Within GGA-PBEsol, the (110) surface plane of beta-V2Zn2O7 (15.1 Å thick layer) is found to have a calculated smallest valence-to-conduction band gap at the same k-point of 2.237 eV.
trigonal Mg3SSeTe (P3m1, no. 156) was studied in PBE0@PBE, where its calculated smallest valence-to-conduction band gap at the same k-point equals 2.895 eV.
The (001) surface plane of monoclinic ordered Rb0.5Li0.5F (C2/c, no. 15) (11.6 Å thick layer) was studied in HSE06@PBE, where its calculated smallest valence-to-conduction band gap at the same k-point equals 7.087 eV.
Within HSE06@PBE, the (100) surface plane of orthorhombic ordered Hf0.5Zr0.5O2 (Pmmn, no. 59) (7.2 Å thick layer) is found to have a calculated smallest valence-to-conduction band gap at the same k-point of 5.505 eV.
A (110) film of HgTe (about 14 Å thick) was studied in HSE06@PBE, where its calculated smallest valence-to-conduction band gap at the same k-point equals 0.733 eV.
Within HSE06@PBE, a freestanding sheet of berndtite (SnS2) (P-3m1, no. 164) (2 layers thick) is found to have a calculated smallest valence-to-conduction band gap at the same k-point of 2.630 eV. Experiment gives bulk SnS2 (P-3m1) a smallest direct gap of 2.88 eV (optical measurement).
A freestanding sheet of trigonal HfO2 (P-3m1, no. 164) (2 layers thick) was studied in HSE06@PBE, where its calculated smallest valence-to-conduction band gap at the same k-point equals 6.773 eV. Experimentally, bulk HfO2 (monoclinic, P21/c) has a smallest direct gap of 5.61 eV (powder, 300 K, diffuse reflectance).
The (11-20) surface plane of trigonal ordered Mg0.5Zn0.5Te (P3m1, no. 156) (8.8 Å thick layer) was studied in HSE06@PBE, where its calculated smallest valence-to-conduction band gap at the same k-point equals 3.020 eV.